Computed values

compound & symmetry & system & theory & remark & result & expt. \\
\hline
CdO2Zn & R-3m, rhombohedral & - & DFT (LDA) & - & energy of formation -1.52 eV/atom & - \\
t-HfO2 & - & -1.5% biaxial strain in the (110) plane & GW (G0W0@LDA) & - & calculated band gap 6.42 eV & HfO2 (phase not stated): band gap = 6.0 eV (gate dielectric) \\
MgZn3O4 & P3m1 & -2.4% biaxial strain in the (0001) plane & DFT-PBE & without LO-TO splitting & top optical phonon 596 cm-1 & - \\
O2Ti & P3121, trigonal & on the lattice of SnO2 & HSEsol & - & calculated smallest direct gap 5.053 eV & unstrained O2Ti (anatase, I41/amd): smallest direct gap = 3.5 eV \\
AlFeLa2O6 & Fm-3m, cubic & at 2.5 GPa & hybrid DFT (HSE06) & doubtful: the step to a band edge, which was taken from another method's bands, may not hold here & calculated band gap 0.27 eV & - \\
IrO4Ti & P21/c, monoclinic & - & DFT-PBE & - & volume 10.8 Å³/atom & - \\
Al3GaIn2P6 & P-4m2, tetragonal & -1% biaxial strain in the (110) plane & HSE06@PBE & - & calculated band gap 2.16 eV & - \\
tetragonal rutile O2Sn & - & - & DFT-PBE & without LO-TO splitting & top optical phonon 707 cm-1 & highest zone-centre phonon = 782 cm⁻¹ (rutile, single crystal, B2g, Raman active) \\
InGaTe2 & I222 & -1% biaxial strain in the (010) plane & DFT-PBE & - & energy relative to the unstrained cell 0.911 meV/atom; mean in-plane stress, positive in tension -0.434 GPa & - \\
Cu5Mo & R-3c, rhombohedral & - & MACE-MPA-0 (machine-learned potential) & without LO-TO splitting & top optical phonon 229 cm-1 & - \\
Cs3CoBr5 & I4/mcm & no spin & DFT-PBE & - & volume 41.1 Å³/atom & Cs3CoBr5 (I4/mcm): volume = 37.39 Å³/atom (diffraction) \\
B2FePt & Amm2, orthorhombic & - & DFT-PBE & - & energy of formation -0.10 eV/atom & - \\
FeNiO5Rb6 & Cm, monoclinic & - & PBE+U & - & calculated gap between filled and empty bands at the mesh's k-points, which can be wider than the band gap (0 if under 0.1 eV) 1.59 eV & - \\
NiIBr & - & sheet, +1% biaxial strain in its plane & DFT (r2SCAN) & - & net moment 0.67 μB/atom & - \\
zinc-blende AlAs & F-43m & -1% biaxial strain in the (001) plane & HSE06@PBE & - & calculated band gap 2.06 eV & unstrained AlAs (F-43m): band gap = 2.16 eV (298 K) \\
SiC3 & R3m & - & GFN1-xTB (tight binding) & - & volume 8.3 Å³/atom & - \\